DFT results

Formula  Space group  System  experimental value  Theory  Mean atomic volume [Å^3/atom]
Cd1 Ni3 O4  Pm-3m, cubic  uniaxial [111] strain of +0.5%  -  PBEsol  9.9
Al1 Ga1 In2 O4  P-31m, trigonal  -1% (0001) biaxial strain  -  PBE  12.5
C1 Cd1 Se1 Zr1  P3m1, trigonal  -  -  PET-OMAD-S+D3(BJ) (machine-learned potential)  21.1
HfMo3N4  P4/mmm  -  -  PBEsol  10.3
trigonal Te  P3121  -  volume 33.77 Å³/atom (diffraction)  r2SCAN+D3(BJ)  33.9
Ruddlesden–Popper Sr<sub>3</sub>V<sub>2</sub>O<sub>7</sub>  -  uniaxial [001] strain of +2%  -  PET-OMAD-S (machine-learned potential)  12.2
Ru  Fm-3m  at 4 GPa  Ru (P63/mmc) at ambient pressure: volume 13.55 Å³/atom (diffraction)  r2SCAN  13.5
Al2 Ga3 In1 N6  Cm, monoclinic  uniaxial [010] strain of +2%  -  PBE  12.2